[r2SCAN+D3(BJ)-ATM] α-Al4SiC4, uniaxial strain ε = +2.25% along [11-20]: mean atomic volume = 11.3 Å^3/atom; vs lab value: unstrained Al4SiC4 (P63mc): volume = 11.20 Å³/atom (298 K, diffraction)
[r2SCAN+SOC] MoPt2-type WPt2, uniaxial strain ε = -1.5% along [100]: mean atomic volume = 15.0 Å^3/atom
[DFT-HSE06] Au2CdSiSe3Te in Cm: mean atomic volume = 26.9 Å^3/atom
[HSE12s] MgYCu4 in F-43m: mean atomic volume = 16.1 Å^3/atom
[DFT (LDA)] tungsten monohydride in P63/mmc, (0001) in-plane biaxial strain of -1.5%: mean atomic volume = 8.4 Å^3/atom
[DFT (LDA)] CaAgSCl in R3m: mean atomic volume = 23.0 Å^3/atom
[rVV10] SeP2O6F2 in P-3: mean atomic volume = 13.3 Å^3/atom
[SevenNet-0+D3(BJ) (machine-learned potential)] KRb3Sr4Bi4 in I4mm, (001) in-plane biaxial strain of +2.4% (remark: doubtful: it relaxed to a cell whose proportions differ from the given one's by over 8%): mean atomic volume = 46.7 Å^3/atom
[DFT-PBEsol] In4GaAsSb4 in Imm2: mean atomic volume = 32.1 Å^3/atom
[DFT-PBEsol] TiRh4 in I4/m: mean atomic volume = 13.8 Å^3/atom
[DFT-PBEsol] InGa3N3As in Cm: mean atomic volume = 14.6 Å^3/atom
[MACE-MPA-0 (machine-learned potential)] Mg3ZnSi2O8 in Cm, +3% uniaxial strain along [001]: mean atomic volume = 9.2 Å^3/atom